Calculated properties

D022 MoNi3
functional: SCAN+rVV10
volume: 11 Å³ per atom
experimental value: MoNi3 (Pmmn): volume 11.90 Å³/atom (diffraction)